First-principles data

rhombohedral Sb2Te3 (R-3m) was studied in r²SCANh (remark: without LO-TO splitting), where its top optical phonon equals 177 cm⁻¹. In the lab, Sb2Te3 (R-3m) shows a highest zone-centre phonon of 165 cm⁻¹ (rhombohedral, Raman spectroscopy). Within r²SCAN-L, chalcopyrite CuGaS2 (I-42d) (remark: without LO-TO splitting) is found to have a top optical phonon of 350 cm⁻¹. Experiment gives it a highest zone-centre phonon of 372 cm⁻¹ (chalcopyrite, Raman spectroscopy). rock salt PbTe (Fm-3m) was studied in vdW-DF2 (remark: negative for an imaginary frequency, so the structure is unstable in this method; without LO-TO splitting), where its top optical phonon equals -32 cm⁻¹. Measurements on it find a highest zone-centre phonon of 25.81 cm⁻¹ (rocksalt, single crystal, 100 K, inelastic neutron scattering). Within revPBE, TmPO4 (I41/amd) (remark: without LO-TO splitting) is found to have a top optical phonon of 1005 cm⁻¹. Experimentally, TmPO4 (I41/amd) has a highest zone-centre phonon of 1065 cm⁻¹ (single crystal, 295 K, polarised Raman scattering). Ag2WO4 (silver tungsten oxide) (Pnn2) was studied in revPBE+D3 (remark: without LO-TO splitting), where its top optical phonon equals 858 cm⁻¹. Experimentally, Ag2WO4 (Fd-3m) has a highest zone-centre phonon of 912 cm⁻¹ (powder, micro-Raman). Within revPBE+D3, rock salt AgF (Fm-3m) (remark: without LO-TO splitting) is found to have a top optical phonon of 178 cm⁻¹. In experiments on it, the zone-centre TO phonon is 176 cm⁻¹ (low temperature). tetragonal BaWO4 was studied in r²SCANh (remark: without LO-TO splitting), where its top optical phonon equals 955 cm⁻¹. When it is measured, the highest zone-centre phonon is 926 cm⁻¹ (scheelite, single crystal, 300 K, Raman scattering). cubic BaF2 (Fm-3m) was studied in PET-MAD, harmonic, on a structure that the potential relaxed and DFT didn't (remark: without LO-TO splitting), where its top optical phonon equals 240 cm⁻¹. In the lab, it shows a highest zone-centre phonon of 240.9 cm⁻¹ (fluorite, single crystal, 300 K, Raman spectroscopy).